MgZnSSe (R3m) | PET-OMAD-S+D3(BJ) (machine-learned potential) | cell volume per atom 21.8 Å^3/atom
orthorhombic Pt6MnTi5 (Immm, No. 71) | r²SCAN | cell volume per atom 15.3 Å^3/atom
Heusler GaNi2Hf | SevenNet-l3i5 (machine-learned potential) | cell volume per atom 14.0 Å^3/atom [expt.: volume = 13.81 Å³/atom (diffraction)]
tetragonal Ni2IrTiGe2 (P4mm, No. 99) | optPBE-vdW | cell volume per atom 14.0 Å^3/atom
Rb6Na2Au4BiSb3 (Cm) | HSE | cell volume per atom 36.0 Å^3/atom
orthorhombic NbTi3Si2 (Fmm2, No. 42) | PET-OMat-S (machine-learned potential) | cell volume per atom 15.8 Å^3/atom
orthorhombic GaK (Pnma, No. 62) | r²SCAN | cell volume per atom 35.9 Å^3/atom
orthorhombic AgS2 (Fmmm, No. 69) | r²SCAN+D3(BJ) | cell volume per atom 20.6 Å^3/atom
cubic Cu2Co (Fm-3m, No. 225) | EAM (force field) | cell volume per atom 14.2 Å^3/atom
monoclinic PtBa6S5 (C2/m, No. 12) | r²SCAN+rVV10 | cell volume per atom 32.5 Å^3/atom
monoclinic BeRbI3 (C2/m, No. 12) | HSE | cell volume per atom 41.4 Å^3/atom
orthorhombic Cu4Au3 (Fmmm, No. 69) | SevenNet-0 (machine-learned potential) | cell volume per atom 14.6 Å^3/atom
tetragonal ordered MgSe0.25S0.25Te0.5 (I-4, No. 82) | DFT-LDA | cell volume per atom 27.5 Å^3/atom
Pt2AuZn6 (C2/m) | MACE-MPA-0 (machine-learned potential) | cell volume per atom 14.9 Å^3/atom
cubic ZnAgYLa (F-43m, No. 216) | MACE-MPA-0 (machine-learned potential) | cell volume per atom 25.7 Å^3/atom
orthorhombic IrFe5 (Cmmm, No. 65) | GGA-PBEsol | cell volume per atom 11.8 Å^3/atom